Computed values

Q: What does PBE+U give for CaGd$_3$Pt$_2$Si$_6$ in No. 191?
A: The magnetization M is 1.84 Bohr magnetons per atom.

Task: estimate the rev-vdW-DF2 result for I$_6$PbSn in No. 146 ([11$\bar{2}$0] axis strained uniaxially by -0.8%).
Answer: average electron effective mass 0.85 m₀

Task: estimate the non-SCC DFTB (tight binding) result for orthorhombic tridymite (silicon(IV) oxide) in No. 20 (biaxially strained by -2.4% in the (001) plane).
Answer: volume per atom 13.3 Å³ per atom
In experiments on unstrained SiO2 (C2221), the volume is 15.08 Å³/atom (diffraction).

Q: What does DFT-r2SCAN give for marshite (copper monoiodide) (biaxially strained by -1.5% in the (111) plane)?
A: The average electron effective mass is 0.18 m₀.
Experiment gives unstrained CuI (F-43m) an electron mass of 0.3 m_e (quoted handbook value).

Q: What does PBE+U give for Gd$_3$LaO$_6$ in No. 6 (remark: doubtful)?
A: The average electron effective mass is 0.89 m₀.

Task: estimate the revPBE result for ordered In$_{0.5}$Ga$_{0.5}$As in No. 39 ([001] axis strained uniaxially by -1.5%).
Answer: volume per atom 27.7 Å³ per atom

Q: What does rVV10 give for 1T-zirconium(IV) selenide in No. 164?
A: The E$_f$ is -1.32 eV atom⁻¹.

Q: What does SCAN give for AlRu in No. 166?
A: The DOS within ~0.2 eV of E$_F$ is 0.671 states/eV per atom and the mean Fermi speed is 4.607 10⁵ m/s.